Calculated properties

Crystal; Symmetry; System; Theory; Remark; Volume [Å³/atom]; experiment
Sc3ZrAu2 intermetallic; P4/mmm, tetragonal; -; r²SCAN; -; 20.9; -
Co2Ag2Cu3 intermetallic; I4mm, tetragonal; -; EAM (force field); -; 13.5; -
Ga2AlP3; P3m1; -; GFN1-xTB (tight binding); -; 22.1; -
wadsleyite (dimagnesium silicate); Imma, orthorhombic; (001) plane strained biaxially by +3.6%; PBEsol; -; 10.1; unstrained Mg2SiO4 (Imma): volume = 9.63 Å³/atom (diffraction)
half-Heusler YNiBi; F-43m; +1% biaxial strain in the (001) plane; optB88-vdW; -; 23.0; -
CIN; Pmmn, orthorhombic; -; SevenNet-l3i5+D3(BJ) (machine-learned potential); doubtful: it relaxed to a cell whose proportions differ from the given one's by over 8%; 26.0; -
MgTl2CdF6; P4/mmm; at 3 GPa; MS0; -; 15.1; -
ThSi2-type yttrium disilicide; I41/amd, tetragonal; (110) plane strained biaxially by +1%; r²SCAN; -; 19.4; unstrained YSi2 (P6/mmm): volume = 17.71 Å³/atom (diffraction)
Co3Ni7 intermetallic; Amm2, orthorhombic; under uniaxial strain of +2% in the [100] direction; PET-OMat-S (machine-learned potential); -; 10.9; -
Pt2Si; I4/mmm; +2.4% biaxial strain in the (100) plane; r²SCAN+D3(BJ)-ATM+SOC; -; 15.6; unstrained Pt2Si (I4/mmm): volume = 15.49 Å³/atom (diffraction)
Cu4BeZnGe2Se6Te2; Pm, monoclinic; (001) plane strained biaxially by +0.8%; BEEF-vdW; -; 23.9; -
C8H24Al2N2; P21/c, monoclinic; -; LDA; -; 7.7; volume = 9.71 Å³/atom (293 K, diffraction)
TlCuO2 (thallium copper oxide); P63/mmc, hexagonal; -; SevenNet-l3i5 (machine-learned potential); -; 15.9; -
W3MoCu2Al10 intermetallic; P4/mmm, tetragonal; (001) plane strained biaxially by -0.5%; PBEsol; -; 14.3; -
Pb3Ge3Si2; R3m, rhombohedral; -; r²SCAN; -; 27.6; -
Zr3MoRu2Si3; Amm2; -1.5% uniaxial strain along [001]; PBEsol; -; 15.7; -